[HSE06, without spin-orbit coupling] K2Zn6O7 (Pnnm): calculated band gap in the photodiode = 2.54 eV
[r2SCAN] ZnTa2O6 (P42/mnm): magnetic moment = 0.00 μB per atom
[r2SCAN] Mn2Co3Si (Cmmm): formation energy = -0.33 eV per atom
[HSE06] Rb3Y(BO3)2 (Pnnm): calculated least direct gap = 4.85 eV, calculated band gap with spin-orbit coupling = 4.85 eV
[strained cells' stresses (r2SCAN)] Cu2GaAlSeS3 (P1): longitudinal modulus, as AMSET was given it = 133 GPa
[PBEsol] ThCr2Si2C (P4/mmm), (001) surface: work function = 2.78 eV
[r2SCAN] monoclinic Dy2O3 (C2/m): volume = 13.7 Å³ per atom; vs experimental value: Dy2O3 (Ia-3): volume 15.01 Å³/atom (diffraction)
[r2SCAN+U] Ca2CrNbO6 (P21/c): shear modulus = 104 GPa, Young's modulus = 262 GPa